DFT results

- Li2Sr6SbAsO12 (space group R-3): DFT-r2SCAN (remark: doubtful: it includes the strain energy of another functional's geometry) formation energy -2.63 eV per atom
- AuYS2 (space group P3m1), (11-20) surface, 11.0 Å film: RPBE electron affinity 3.20 eV
- CuAg₂Sb (space group Pmn2₁), (100)-oriented surface, 9.2-Å-thick slab: DFT-r2SCAN work function 4.35 eV
- In3GaSe4 (space group Cm), sheet, 1 layer: HSE06@PBE calculated band gap 2.29 eV
- nickel, (111)-oriented surface, 10.0-Å-thick slab: DFT-PBEsol density of states at the Fermi level 1.698 states/eV per atom, spin polarisation near the Fermi level -79.65 %, largest spin moment on one atom 0.683 μB
- 2H-niobium(IV) sulfide, 2D slab, 3-layer slab: vdW-DF-C09 density of states within about 0.2 eV of the Fermi level 0.859 states/eV per atom
- V₂ZrH₄ (space group I4₁/a): PET-OMat-S (machine-learned potential) volume 8.4 Å³ per atom
- orthorhombic germanium(II) sulfide, 2D slab, 3-layer slab: GLLB-SC calculated band gap 2.56 eV [observed: GeS (Pnma): band gap 1.6 eV (nanostructure, 60 layers, absorption edge)]
- BiAgO₂ (space group Pmc2₁), (110)-oriented surface, 3.5-Å-thick slab: DFT-PBE calculated smallest direct gap 2.199 eV
- dirhodium trisulfide, (0001) surface slab, ca. 8 Å thick: WC electron affinity 4.97 eV
- MoReS4 (space group Pmma): PBE+D3(BJ) lattice constant a 12.06 Å, lattice constant b 3.110 Å, lattice constant c 5.445 Å
- zinc silicon nitride (space group P3m1): PET-OMat-S (machine-learned potential) shear modulus (Hill average) 89.94 GPa, Young's modulus (Hill average) 227.6 GPa, elastic constant C11 291.2 GPa, elastic constant C12 109.7 GPa, elastic constant C13 75.29 GPa, elastic constant C33 352.2 GPa
- beta-TaNO (space group P2₁/c), (001)-oriented surface, 10.2-Å-thick slab: SevenNet-0 (machine-learned potential) surface energy 1.49 J/m²
- GaSr₆N₅ (space group P6₃/mcm), C_N defect (3-fold site), 1 of 10 replaced: DFT-PBEsol (remark: doubtful) calculated widest gap near the Fermi level 0.378 eV
- hcp Ru (space group P63/mmc), (0001) surface, 17.2 Å film: DFT-PBE density of states within about 0.2 eV of the Fermi level 1.016 states/eV per atom
- GaCu₂BSe₄ (space group I4̄), neutral Ga_B defect, 32-atom host supercell, chemical potentials taken from the elemental phases: DFT (LDA) formation energy -0.90 eV
- PdCo (space group P6̄m2), (112̄0)-oriented surface, 4.0-Å-thick slab: PET-OMat-S (machine-learned potential) surface energy 1.75 J/m²
- Sn2GeSi (space group Pmm2): PET-MAD-S 1.6 (machine-learned potential) shear modulus (Hill average) 28.71 GPa, Young's modulus (Hill average) 73.06 GPa, Poisson's ratio (Hill average) 0.272, Vickers hardness (empirical estimate) 4.335 GPa
- rock-salt ZrC (space group Fm-3m), (001) surface, 9.4 Å film: WC calculated band gap 0.00 eV
- ordered Ge₀.₄Si₀.₆ (space group Cm), neutral V_Si defect (site 3 of 6), 30 atoms per supercell: DFT-PBEsol mean outward shift of the defect site's first shell of neighbours -0.539 Å, largest shift of a host atom 1.685 Å
- ordered In₀.₅Al₀.₅N (space group P3m1), (112̄0)-oriented surface, 6.6-Å-thick slab: DFT-PBEsol calculated band gap 0.99 eV [observed: In0.5Al0.5N (alloy, wurtzite, P63mc): optical gap 2.56 eV (film, sputtered on sapphire, degenerate n-type 10^20-10^21 cm-3, Burstein-Moss shifted)]
- SnTiTe₄ (space group P3m1), Al_Sn defect, 1 of 4 replaced: rev-vdW-DF2 (remark: doubtful: it includes the strain energy of another functional's geometry) substitution energy -0.94 eV
- N-melilite La₂Si₃N₄O₃, B_Si defect (next to 4 N), x_B = 8.33%: DFT-PBEsol lattice constant a 7.714 Å, lattice constant c 5.105 Å, mean distance from the doped site to its 4 nearest neighbours 1.593 Å, change in volume per atom -1.290 %
- ZrHfCN (space group Pmn2₁), (100)-oriented surface, 9.7-Å-thick slab: r²SCAN+D3(BJ) density of states within about 0.2 eV of the Fermi level 0.414 states/eV per atom